Crystal, Symmetry, Case, observed, Functional, Remark, Result
TiS2, P63/mmc, "sheet, 4 layers", -, DFT-LDA, -, electron work function 6.31 eV
Cd2PI, R3m, -, -, PBE+D3, -, cell volume per atom 31.5 Å³/atom
Pd3PtSiGe3, Imm2, -, -, r²SCAN, -, N(E) within ~0.4 eV of E_F 0.224 states/eV per atom; mixing enthalpy with respect to I4mm Pd4SiGe3 and I4mm Pt4SiGe3 -3.563 meV atom⁻¹
SrHg, -, "(110) slab, around 8 Å in thickness", -, GGA-PBEsol, -, N(E) within ~0.2 eV of E_F 0.904 states/eV per atom
Sn2Si3C5, P3m1, "C-site B (site 5 of 5), on 1 of 15 sublattice sites", -, GGA-PBEsol, doubtful: it includes the strain energy of another functional's geometry, substitutional energy 1.23 eV
TiNbInC(11-20) surface, P-6m2, thickness t = 4.7 Å, -, PET-OMat-S (machine-learned potential), -, surface energy 2.07 J m-2
SnF4, I4/mmm, "sheet, 2 layers", -, PBE+D3(BJ), -, E_vac − E_CBM 7.15 eV
monoclinic HfO2, P21/c, "(001) surface, 10.3 Å film", -, GGA-PBEsol, -, ionization potential (IP) 7.11 eV
rutile GeO2, P42/mnm, "Fe substituting for Ge, 1 in 8", "undoped GeO2 (rutile, P42/mnm): band gap = 4.6 eV (single crystal, spectroscopic ellipsometry)", HSEsol, -, calculated largest gap near E_F 1.798 eV; calculated energy separation between the highest filled and lowest empty states 1.798 eV; total spin moment per cell 2 μB; max. atomic spin moment m_s 1.890 μB
SnGe2O6, C2, -, -, rigid-ion Morse (force field), -, "Voigt–Reuss–Hill shear modulus 13.52 GPa; E_VRH 27.66 GPa; Hill-averaged Poisson ratio 0.022; speed of sound (longitudinal, polycrystalline) 2.749 km s⁻¹; transverse acoustic velocity v_T in polycrystalline form 1.922 km s⁻¹; Θ_D (elastic) 236.5 K"
Ga3Te2Se, Cm, -, "Ga3Te2Se (alloy, C2/m): band gap = 1.78 eV (nanostructure, room-temperature photoluminescence)", PBE+D3(BJ), -, calculated E_g 0.68 eV
PdAuAl4, R-3m, -, -, PET-OMAD-S (machine-learned potential), -, formation energy per atom -0.53 eV/atom
MnAu2, I4/mmm, "neutral Au vacancy, 27-atom supercell", -, GGA-PBE, -, N(E) within ~0.4 eV of E_F 0.391 states/eV per atom; spin polarisation of the electronic states near the Fermi level -14.42 %; total spin moment per cell 36.03 μB; max. atomic spin moment m_s 3.921 μB
SrCaZrTiO6, I-4, -, -, rigid-ion Morse (force field), doubtful: the cell and its end members may not have kept one structure, mixing enthalpy with respect to I4/m Sr2ZrTiO6 and I4/m Ca2ZrTiO6 7.681 meV atom⁻¹
Sn2Si2Ge3C, R3m, -, -, GGA-PBE, -, ρ 4.873 g/cm^3; average nearest-neighbor distance 2.301 angstrom; lattice parameter a 3.967 angstrom; c-axis length 39.27 angstrom; mean interatomic distance between germanium and its 4 nearest neighbouring atoms 2.502 angstrom; mean interatomic distance between carbon and its 4 nearest neighbouring atoms 2.263 angstrom
GaAl2P2As, P1, "neutral P vacancy (site 2 of 4), 24-atom supercell, referenced to the pure elements", -, r²SCAN, doubtful: it includes the strain energy of another functional's geometry, E_f 4.26 eV
Nb2TiMoN4, P-3m1, "Ti-site W, on 1 of 4 sublattice sites", -, PET-OMat-S (machine-learned potential), -, substitutional energy 2.38 eV
Ba2AlAs, Amm2, "(010) surface, 7.6 Å film", -, GGA-PBE, -, N(E) within ~0.2 eV of E_F 1.013 states/eV per atom
Hf6S10TeSe, -, sheet, -, HSE, doubtful: it includes the strain energy of another functional's geometry, ΔE_mix vs. isostructural 2D Hf3S5Se and 2D Hf3S5Te -1.040 meV atom⁻¹
ferroelectric LiNbO3, R3c, -, "static permittivity = 28 (single crystal, along polar axis)", GGA-PBEsol, -, static dielectric constant 38.6
TaNbO5, Pmn21, -, -, GGA-PBEsol, -, ρ 6.066 g/cm^3; average nearest-neighbor distance 1.885 angstrom; lattice parameter a 3.834 angstrom; cell parameter along the b axis 3.901 angstrom; c-axis length 12.96 angstrom; mean interatomic distance between niobium and its 2 nearest neighbouring atoms 1.842 angstrom
NbMoS4, C2/m, "free-standing 2D crystal, thickness of 2 layers", -, GGA-PBE, -, N(E) within ~0.2 eV of E_F 0.519 states/eV per atom
4H-silicon carbide(10-10) surface, -, 10.7 Å layer with hydrogen surface passivation, "bulk SiC (4H, P63mc): band gap = 3.2 eV (indirect)", r²SCAN, -, calculated E_g 2.96 eV
Hg2SSe, P3m1, "Bi substituting for S (site 1 of 2), 1 in 8", -, MACE-MPA-0 (machine-learned potential), -, substitutional energy 1.04 eV
ZnInAlS4, I-4, "In-site Hg, on 1 of 5 sublattice sites", -, DFT-LDA, "doubtful: the moment doesn't fit the electron count, so bands are partly filled on this k-mesh", total spin moment per cell 0.835 μB; max. atomic spin moment m_s 0.063 μB
MgZnTe2, P-4m2, "Zn-site In, on 1 of 8 sublattice sites", -, AM05, -, calculated largest gap near E_F 1.372 eV; calculated energy separation between the highest filled and lowest empty states 0.000 eV
Fe2SSe, P21/m, "free-standing 2D crystal, thickness of 2 layers", -, rVV10, doubtful, N(E) within ~0.2 eV of E_F 0.613 states/eV per atom
MgCdTe2(11-20) surface, P3m1, thickness t = 6.9 Å, -, HSE06@PBE, -, ionization potential (IP) 6.07 eV
Cd3CoSe4, Amm2, -, -, GGA-PBE, -, ρ 5.357 g/cm^3; average nearest-neighbor distance 2.547 angstrom; lattice parameter a 4.267 angstrom; cell parameter along the b axis 8.553 angstrom; c-axis length 12.10 angstrom; mean interatomic distance between selenium and its 4 nearest neighbouring atoms 2.621 angstrom
BZO, P4/mmm, "O-site Cl (site 1 of 2), 8.33% Cl-doped, under +1.5% (001) epitaxial strain", "undoped BaZrO3 (cubic perovskite, Pm-3m): band gap = 4.74 eV (UV-visible transmittance)", GGA-PBE, -, calculated largest gap near E_F 2.756 eV; calculated energy separation between the highest filled and lowest empty states 0.000 eV
wurtzite aluminum nitride(11-20) surface, P63mc, thickness t = 7.8 Å, AlN (P63mc): electron affinity = 1.9 eV, GGA-PBE, -, E_vac − E_CBM 2.95 eV
AgCu(110) surface, P4/nmm, thickness t = 5.9 Å, -, r²SCAN, -, average nearest-neighbor distance 2.529 angstrom; separation of the film's two opposite outermost atomic planes 4.162 angstrom; shortest interatomic distance d_min 2.398 angstrom